DFT results

InGaAlN₃ in P3m1 (uniaxial strain ∥ [112̄0]: +3.6%, transverse dimensions constant) was studied in PBEsol, where its calculated lowest direct bandgap equals 0.625 eV.

Within HSEsol, LuTaO₄ in P4̄m2 is found to have a calculated lowest direct bandgap of 4.178 eV.

InGaScAlO₆ in R3 (uniaxial [0001] strain of +3%) was studied in LDA, where its calculated lowest direct bandgap equals 2.608 eV.

Within HSE06, Mg₃SSeTe in P3m1 is found to have a calculated lowest direct bandgap of 2.316 eV.

α-Si3N4 in P31c (-0.5% biaxial strain in the (11-20) plane) was studied in r2SCAN, where its calculated lowest direct bandgap equals 5.312 eV. When unstrained Si3N4 (P31c) is measured, the optical gap is 5.6 eV (powder, diffuse reflectance edge).

Within PBEsol, a two-dimensional crystal of As₂Sb₂SeTe₅ is found to have a calculated lowest direct bandgap of 0.527 eV.

Within HSE06, InAl₃P₂As₂ in Pm is found to have a calculated lowest direct bandgap of 1.821 eV.

A two-dimensional crystal of WMoSeS₂Te (+1.6% uniaxial strain along the shortest lattice vector) was studied in HSE06@PBE, where its calculated lowest direct bandgap equals 2.141 eV.

Within PBEsol, Li₂TaAsO₆ in R3̄ (keeping the Li₂TaNbO₆ lattice) is found to have a calculated lowest direct bandgap of 2.514 eV.

Cd₄Zn₂SSe₅ in P3m1 ((0001)-plane biaxial strain: -1.5%, cell clamped out of plane) was studied in HSE06@PBE, where its calculated lowest direct bandgap equals 1.526 eV.

Within GW (G0W0 from PBE), antifluorite Li₂Te is found to have a calculated lowest direct bandgap of 4.699 eV.

Y2ScGaAlN5 in Cm (-1.5% uniaxial strain along [100]) was studied in LDA, where its calculated lowest direct bandgap equals 1.467 eV.